Calculated properties

cubic BaSnO3 [Pm-3m], Amm2 symmetry before relaxation
functional: LDA
remark: doubtful: it includes the strain energy of another functional's geometry
energy relative to the Pm-3m structure: 0.23 meV/atom

cubic Pb3 S4 Sn1 [Pm-3m], using the SnPb3Se4 cell parameters
functional: HSE06
calculated smallest direct gap: 0.302 eV

trigonal As4 Ga3 In1 [P3m1]
functional: r2SCAN
volume: 24.2 Å³/atom

Ga5AlP6 [Cm]
functional: PBE+D3
calculated band gap: 1.67 eV

alpha-Si3N4, uniaxial strain ε = +0.8% along [0001]
functional: PET-OMAD-S+D3(BJ) (machine-learned potential)
volume: 10.4 Å³/atom
experiment: unstrained Si3N4 (P31c): volume 10.49 Å³/atom (diffraction)

cubic LaAlO3, +1.2% isotropic strain within the (111) plane
functional: PBEsol
remark: doubtful
hole mass (harmonic mean over directions): 0.890 m_e

tetragonal Lu1 O6 Sr2 V1 [P4/mmm]
functional: PET-MAD-S 1.6 (machine-learned potential)
lowest optical phonon at the zone centre (negative if imaginary): -427.5 cm⁻¹

BaSrHf2O6 [P4/mmm], at 12 GPa
functional: LDA
calculated smallest direct gap: 3.762 eV

trigonal Al1 B2 Ga1 N4 [P3m1], P = 4 GPa
functional: revPBE+D3(BJ)
volume: 9.2 Å³/atom

trigonal Cd1 Mn3 Te4 [P-3m1]
functional: PBE
remark: not the ground state
formation energy: -0.11 eV/atom

orthorhombic Hf1 N1 Zr1 [Cmmm]
functional: PET-OMat-S (machine-learned potential)
remark: without LO-TO splitting
highest zone-center phonon frequency: 502 cm-1

hexagonal N2 S1 Zr2 [P63/mmc], sheared by +0.75% between the [1-100] and [11-20] axes
functional: HSE06@PBE
calculated band gap: 1.64 eV
experiment: N2 S1 Zr2 (P63/mmc): optical gap 2.9 eV (film, nanostructure, 99 nm, ellipsometry)

Sr6GaAs5 [P63/mcm]
functional: PET-OMAD-S (machine-learned potential)
lowest optical phonon at the zone centre (negative if imaginary): 41.81 cm⁻¹

monoclinic Hf3 N7 Zr4 [C2/m], +1% isotropic strain within the (100) plane
functional: r2SCAN
density of states within about 0.4 eV of the Fermi level: 0.319 states/eV per atom

cubic Au1 W1 [Pm-3m]
functional: EAM (force field)
remark: without LO-TO splitting
highest zone-center phonon frequency: 140 cm-1

monoclinic Ge1 Mg1 N4 Si1 Sn1 [Cm]
functional: PBEsol
volume: 12.6 Å³/atom

HfZrTi2O8 [P-4m2]
functional: r2SCAN
remark: doubtful: it includes the strain energy of another functional's geometry
formation energy: -3.48 eV/atom

monoclinic Ge1 O4 Sn1 [P2/c], +2% equibiaxial strain in (001), other strain components zero
functional: WC
calculated band gap: 0.61 eV

ScAl3O6 [P-3m1]
functional: MACE-MPA-0 (machine-learned potential)
remark: without LO-TO splitting
highest zone-center phonon frequency: 731 cm-1

monoclinic Ge1 Ni1 Pt3 Si3 [Pm]
functional: r2SCAN
density of states within about 0.2 eV of the Fermi level: 0.259 states/eV per atom

trigonal Cd1 Hg1 Se4 Zn2 [P3m1], -1% isotropic strain within the (11-20) plane
functional: PBE
strain normal to the (11-20) plane: 0.997 %

MnH2O2 [P-3m1], on the lattice of MgH2O2
functional: LDA
bulk modulus: 101 GPa
experiment: MnH2O2 (P-3m1): bulk modulus 41 GPa (powder, neutron diffraction under pressure)

skutterudite NiSb3
functional: revPBE
volume: 25.2 Å³/atom

orthorhombic B1 Cl4 Na1 [Cmcm]
functional: AM05
hole mass (harmonic mean over directions): 2.734 m_e